| crystal | space group | theory | theoretical band gap [eV] | observed |
|---|---|---|---|---|
| Na3AuTe2 | Ibam | DD-r²SCANH with spin-orbit coupling | 3.4 | - |
| (NF4)(BrF4) | I-4 | HSE06 | 4.6 | - |
| Li5VSi2O9 | P1 | GW (G0W0@r²SCAN) | 7.1 | - |
| Sr2GaNbO6 | R-3 | DD-r²SCANH with spin-orbit coupling | 5.9 | Sr2GaNbO6 (I4/m): band gap = 3.8 eV (powder, diffuse reflectance) |